First-principles data

| crystal | symmetry | system | method | remark | highest phonon wavenumber at q = 0 (without LO–TO splitting) [cm⁻¹] | expt. |
|---|---|---|---|---|---|---|
| tetragonal SnCd2Mg | No. 123 | fixed MgAg2Sn cell | PBEsol | without LO-TO splitting | 240 | - |
| tetragonal Cu2CaSiO4 | No. 121 | - | PBEsol+U+D4 | doubtful: it relaxed to a cell whose proportions differ from the given one's by over 8%; without LO-TO splitting | 873 | - |
| hexagonal AlNaAsH | No. 186 | +1% [11-20] uniaxial strain | r2SCAN | without LO-TO splitting | 1676 | - |
| tetragonal Cu2VMoGe4 | No. 99 | - | PET-OMAD-S (machine-learned potential) | without LO-TO splitting | 282 | - |
| tetragonal BiTl4Sb3 | No. 139 | fixed In4BiSb3 cell | r2SCAN+D3(BJ) | without LO-TO splitting | 86 | - |
| cubic tin monophosphide | - | - | r2SCAN | without LO-TO splitting | 113 | - |
| tetragonal ZnCu2Sr2O2Se2 | No. 139 | - | PBEsol | without LO-TO splitting | 503 | - |
| AlVO4 | F-43m | - | BLYP+U | without LO-TO splitting | 999 | - |
| PbTiTeO6 | P312 | - | PBEsol | without LO-TO splitting | 657 | - |
| trigonal selenium | No. 152 | under +1.5% shear between [11-20] and [0001] | rev-vdW-DF2 | without LO-TO splitting | 198 | unstrained Se (trigonal, P3121): highest zone-centre phonon = 29.5 meV, or 238 cm⁻¹ (A1 mode, Raman) |
| dolomite-type MgSrC2O6 | - | under biaxial strain of +1% in the (0001) plane | PBEsol | without LO-TO splitting | 1430 | - |
| tetragonal silver aluminum selenide | No. 115 | under biaxial strain of +1.5% in the (001) plane | PBEsol | without LO-TO splitting | 374 | - |
| TiMo5AlAg | Pmm2 | - | PET-MAD-S 1.6 (machine-learned potential) | without LO-TO splitting | 355 | - |
| orthorhombic ZnPbCd2STe3 | No. 38 | - | PET-OMat-S (machine-learned potential) | without LO-TO splitting | 182 | - |
| L10 FePt | P4/mmm | at 3 GPa | PBEsol | without LO-TO splitting | 247 | - |
| In2Ga3P3Sb2 | R3m | - | MACE-MPA-0 (machine-learned potential) | without LO-TO splitting | 347 | - |
| monoclinic Sn3TiSe8 | No. 10 | +2.4% [100] uniaxial strain | rVV10 | without LO-TO splitting | 238 | - |
| monoclinic In2Se2BrI | No. 8 | - | r2SCAN+D3(BJ) | without LO-TO splitting | 244 | - |
| trigonal Mn2SrCl6 | No. 162 | - | r2SCAN | without LO-TO splitting | 256 | - |
| trigonal Hf3Se4Te2 | No. 164 | - | rVV10 | without LO-TO splitting | 207 | - |
| rhombohedral Mg3Hg4Se2Te5 | No. 160 | - | PBEsol | without LO-TO splitting | 287 | - |
| tetragonal Zn2Pd2La4BC | No. 139 | - | MACE-MPA-0 (machine-learned potential) | without LO-TO splitting | 653 | - |
| monoclinic CdAg2GeTe2Se2 | No. 5 | +1.5% (100) biaxial strain, out-of-plane dimension fixed | r2SCAN | without LO-TO splitting | 243 | - |
| L12 SnPd3 | - | - | vdW-DF3-opt1 | without LO-TO splitting | 212 | - |
| tetragonal Cd4SnSe5 | No. 82 | +3% (001) biaxial strain, out-of-plane dimension fixed | PBEsol | without LO-TO splitting | 162 | - |
| Ga6P2AsSb3 | P3m1 | +3.6% uniaxial strain along [0001], other dimensions held | r2SCAN | without LO-TO splitting | 333 | - |
| TaPt | P4/nmm | -3% biaxial strain in the (100) plane | HSE06 | without LO-TO splitting | 193 | - |
| Hf2Pd3Ag | P4mm | -0.5% uniaxial strain along [001] | HSE06 | without LO-TO splitting | 189 | - |
| cubic CdMgRb2F6 | No. 225 | under biaxial strain of +0.75% in the (001) plane | r2SCAN | without LO-TO splitting | 489 | - |
| c-boron arsenide | - | -3% [001] uniaxial strain | PBEsol+D3 | without LO-TO splitting | 715 | unstrained BAs (zinc blende, F-43m): highest zone-centre phonon = 698 cm⁻¹ (single crystal, 294 K, Raman spectroscopy) |
| orthorhombic Al2Co3Ge2 | No. 71 | under biaxial strain of +0.5% in the (100) plane | r2SCAN | without LO-TO splitting | 382 | - |
| inverse perovskite InTi3N | - | +4.5% [001] uniaxial strain | LDA | without LO-TO splitting | 657 | - |